Crystal  Symmetry  System  Theory  Remark  Result  expt.
barium zirconium titanium oxide Ba₂ZrTiO₆  #25  -  LAK  -  electron band mass 2.04 m0  -
rock salt scandium(III) nitride  #225  +2% biaxial strain in the (111) plane  PET-MAD-S 1.6 (machine-learned potential)  without LO-TO splitting  highest optical phonon frequency at Γ 333 cm⁻¹  ScN (Fm-3m): highest zone-centre phonon 340.7 cm⁻¹ (film, spectroscopic ellipsometry)
La2PdNiGa4  Amm2  -  PET-OMat-S (machine-learned potential)  -  GH 32.30 GPa; E_Hill 85.35 GPa  -
Tl-Al compound Tl₃Al  #187  at 0.5 GPa  DFT-PBE  -  a-axis length 3.414 Å; c-axis length 10.95 Å; volumetric mass density 9.621 g/cm^3; average nearest-neighbor distance ⟨dNN⟩ 3.194 Å; min. Tl–1NN distance 3.121 Å; longest Tl–X distance (X = first-shell neighbor) 3.634 Å  -
perovskite rubidium trifluoromanganate  #221  -  DFT-r2SCAN  -  magnetic moment 0.00 μB per atom  -
hafnium zirconium nitride Hf₃Zr₂N₅  #166  -0.75% biaxial strain in the (0001) plane  DFT-PBEsol  -  V/N 11.4 Å³ per atom  -
CrFeNiCu  P4mm  -  optB86b-vdW  -  magnetic moment 0.63 μB per atom  -
titanium tungsten niobium sulfide TiW₂NbS₈  #156  +2% biaxial strain in the (0001) plane, other dimensions held  GFN1-xTB (tight binding)  -  calculated E_gap 0.00 eV  -
Cs₂Pb₂ClBr₅  #42  -  DFT-r2SCAN  -  E_form -1.65 eV atom⁻¹  -
Ru-Co-Cu compound RuCo₂Cu  #8  +1.5% biaxial strain in the (100) plane  SevenNet-0 (machine-learned potential)  -  V/N 12.1 Å³ per atom  -
Ti-Ni-Cu-Al compound TiNiCuAl  #99  -  DFT-PBE  -  lowest optical phonon frequency at Γ (imaginary shown as negative) 145.1 cm⁻¹  -
EuCa₂Ge₃O₉  #2  -  PBE+U  -  V/N 15.4 Å³ per atom  -
GaBP₂  #160  -  LAK  -  V/N 16.3 Å³ per atom  -
rock salt yttrium monoantimonide  -  -  DFT-r2SCAN  -  V/N 29.9 Å³ per atom  volume 29.28 Å³/atom (diffraction)
TiSn3Se8  C2/m  +1% biaxial strain in the (100) plane  PBE+D3(BJ)  -  strain energy Es 1.433 meV/atom; mean in-plane stress σ∥ (positive = tensile) 1.030 GPa  -
ilmenite-type manganese metastannate  -  +1.5% uniaxial strain along [1-100]  PBE0  -  calculated minimum vertical band gap 2.997 eV; maximum local spin moment 4.568 Bohr magnetons  -
hexagonal WO3  P6/mmm  -0.5% uniaxial strain along [11-20]  MACE-MPA-0 (machine-learned potential)  -  strain energy Es 0.381 meV/atom; uniaxial stress σ (positive in tension) -1.552 GPa  -
iron cobalt nickel boride Fe₂CoNiB₄  #6  -1% biaxial strain in the (100) plane  DFT-PBE  -  magnetic moment 0.16 μB per atom  -
chromium molybdenum nitride CrMoN₂  #164  on the lattice of NbMoN2  DFT-PBEsol  -  electronic density of states near the Fermi level (within about 0.2 eV) 0.806 states/eV per atom; DOS spin polarization near EF 29.44 %; maximum local spin moment 0.999 Bohr magnetons  -
Sn4SeTe3  P4/mmm  -3% biaxial strain in the (001) plane  PET-OMat-S (machine-learned potential)  without LO-TO splitting  highest optical phonon frequency at Γ 108 cm⁻¹  -
hexagonal gallium monophosphide  -  on the lattice of AlP  GFN1-xTB (tight binding)  -  bulk modulus B 84 GPa  unstrained GaP (zincblende, F-43m): bulk modulus 88.7 GPa
Pd-In-Al compound PdInAl  #216  -  DFT-PBEsol  -  calculated E_gap 0.00 eV  -
barium calcium lead oxide BaCa₂PbO  #123  +1% biaxial strain in the (100) plane  DFT-PBE  -  c-axis length 5.464 Å; volumetric mass density 5.290 g/cm^3; average nearest-neighbor distance ⟨dNN⟩ 2.763 Å; min. Ca–1NN distance 2.493 Å; longest Ca–X distance (X = first-shell neighbor) 2.539 Å; ε⊥ (normal to the (100) plane) -0.835 %  -
La2TaNbO8  P2  -  PBE0  -  calculated E_gap 5.83 eV  -